formula & space group & system & functional & remark & conduction band minimum below the vacuum level [eV] & observed \\
\hline
Mg2Cd3Te5 & Imm2 & (100) surface, 4.6 Å film & HSE06 & - & 3.02 & - \\
PtFeTi2Sb2(110) surface & I-42d, tetragonal & 8.5 Å slab & r²SCAN+rVV10 & - & 4.18 & - \\
In2Ga2S3Te3 & - & sheet & HISS+SOC & doubtful & 4.65 & - \\
In4AlN5 & Cm & (010) surface, 3.4 Å film & HSE06 & doubtful: the cells may differ in a second way, such as a distortion that only some of them made, so their differences needn't come from the stated change & 3.62 & - \\
CdHg4Se3Te2 & Imm2 & (100) surface, 6.7 Å film & HSEsol & - & 4.37 & - \\
Cu2ScYO4(11-20) surface & P-3m1, trigonal & 5.0 Å slab & HSE06 & - & 1.57 & - \\
NiCu2O3(100) surface & Pmmn, orthorhombic & 7.9 Å slab & r2SCAN & not the ground state & 4.57 & - \\
Pb3S2Br2(110) surface & C2/m, monoclinic & 8.0 Å slab & r2SCAN & - & 3.26 & - \\
KIO2F2(100) surface & Pca2_1, orthorhombic & 8.3 Å slab & HSE06 & - & 1.65 & - \\
AlGa3P2Sb2(11-20) surface & R3m, rhombohedral & 8.2 Å slab & HSE06 & - & 3.82 & - \\
Zn3CdMgTe5(11-20) surface & R3m, rhombohedral & 4.4 Å slab & PBEsol & - & 3.14 & - \\
ZnSrBaP2(110) surface & Cmc2_1, orthorhombic & 8.2 Å slab & HSE06 & - & 1.47 & - \\
WTaO4(100) surface & Pmn2_1, orthorhombic & 5.5 Å slab & LDA & - & 4.24 & - \\
Sn2O3 & R-3, rhombohedral & free-standing 2D crystal, N = 2 layers & SOGGA & - & 2.53 & - \\
InSb & P42/mnm & (001) surface, 11.6 Å film & GAM & - & 4.23 & InSb (F-43m): electron affinity 4.59 eV \\
HfCu2SSe2(001) surface & C2/m, monoclinic & 19.9 Å slab & HSE06 & - & 3.57 & - \\
Pb3CdSnS5 & R3m & (11-20) surface, 6.1 Å film & vdW-DF2 & - & 4.53 & - \\
Ra2TeF2(100) surface & I4/mmm, tetragonal & 8.9 Å slab & r2SCAN & - & 1.52 & - \\
Al2AsBi(110) surface & I-42d, tetragonal & 4.3 Å slab & HSE06 & - & 3.37 & - \\
Ga5PAs4 & I-4m2 & (100) surface, 4.0 Å film & WC & - & 3.60 & - \\
InTl4Br5(110) surface & I4/m, tetragonal & 7.3 Å slab & r²SCAN+SOC & - & 2.90 & - \\
Hg2CdS3(010) surface & Cc, monoclinic & 6.2 Å slab & PBEsol & - & 4.50 & - \\
TlCO2H(001) surface & Pnna, orthorhombic & 11.7 Å slab & r²SCAN+SOC & - & 3.25 & - \\
PtK2H4(100) surface & P4_2/mnm, tetragonal & 13.9 Å slab & LDA & - & 2.14 & - \\